[r2SCAN+rVV10] HgSe3Tl4 (space group Ibam): bulk modulus = 30 GPa
[r2SCAN meta-GGA] GdNiZnGa3 (space group Cmcm): maximum local magnetic moment = 7.09 μ_B, Js = 0.00 T, Fermi-level spin polarization magnitude = 0.0 %, energy by which FM order is favored over the best competing order = -11 meV per magnetic atom
[an optimally tuned hybrid (PBE-based, with a spin-orbit correction)] Rb2O (space group P-62m): offset of the lowest direct gap above the band gap, calculated with the optimally tuned hybrid = 0.00 eV
[r2SCAN meta-GGA] Fe4Ge2Y (space group P42/mnm): maximum local magnetic moment = 2.70 μ_B, Js = 1.09 T, Fermi-level spin polarization magnitude = 31 %, energy by which FM order is favored over the best competing order = 40 meV per magnetic atom; vs measured: Fe4Ge2Y (Pnnm): ordered moment = 0.63 μB (polycrystal, for Fe, 1.5 K, neutron powder diffraction)
[r2SCAN meta-GGA] B2Ir5NiSc2 (space group P4/mbm): net spin moment = 0.0 μ_B/atom
[r2SCAN meta-GGA] CuRb2Se4Ta (space group Fddd): ρ = 4.82 g/cc, energy above the lowest-energy combination of other phases = 8 meV atom⁻¹
[r2SCAN meta-GGA] CdO6PbTe (space group P312): ΔHf = -1.1 eV/atom
[r2SCAN meta-GGA] Cu3Te3Y (space group R-3): net spin moment = 0.0 μ_B/atom
[RPBE] SrUTi2O6 (space group Pmn21), compare: mixture: volume calculated with the RPBE functional = 12.58 Å^3/atom, RPBE enthalpy of formation ΔHf at 0 K = -2.800 eV/atom, highest RPBE on-site magnetic moment = 2.00 μ_B
[r2SCAN meta-GGA] LiSc2TaN4 (space group I4/mmm), no spin: ρ = 6.48 g/cc, E_coh = 6.30 eV/atom, total DOS at the Fermi energy = 0.01 per eV per atom
[DFT (PBE)] SSc2Sn (space group R-3m): average volume per atom = 21 Å^3/atom
[r2SCAN+rVV10] Be2ReO5F (space group P-1): ΔHf = -2.4 eV/atom
[vdW-DF3-opt2] BrCl2Er (space group C2): average volume per atom = 29 Å^3/atom
[DFT (PBE)] Dy2PtAu3In2 (space group P-4m2): average volume per atom = 21 Å^3/atom
[r2SCAN+rVV10] K2Pd3S4 (space group Fmmm): average volume per atom = 23 Å^3/atom
[r2SCAN meta-GGA] Mg2Ni3P (space group R-3m): net spin moment = 0.0 μ_B/atom
[DFT (PBE)] CrMgO2 (space group P2/c): net spin moment = 0.0 μ_B/atom
[r2SCAN meta-GGA] AuIn (space group P63/mmc): ρ = 11.59 g/cc, energy above the lowest-energy combination of other phases = -27 meV atom⁻¹, E_coh = 3.19 eV/atom, total DOS at the Fermi energy = 0.41 per eV per atom
[r2SCAN meta-GGA] Ac2S4Sr (space group I-42d): ρ = 6.03 g/cc, energy above the lowest-energy combination of other phases = -14 meV atom⁻¹, E_coh = 5.48 eV/atom
[r2SCAN meta-GGA] Sb2Sn2Zr5 (space group Cmcm): ΔHf = -0.7 eV/atom
[G0W0 with the Bethe-Salpeter equation (from r2SCAN)] BaN9PSi5 (space group Cm): G0W0-BSE energy of the first direct exciton = 5.76 eV, computed exciton binding energy included in the optical gap = 0.53 eV
[r2SCAN+U+rVV10] AgF4Mn (space group C2/m): ρ = 4.72 g/cc, energy above the lowest-energy combination of other phases = 40 meV atom⁻¹
[r2SCAN meta-GGA] LaO4ScSr (space group Cmc21): net spin moment = 0.0 μ_B/atom
[r2SCAN meta-GGA] N2NiRa2 (space group I4/mmm): average volume per atom = 23 Å^3/atom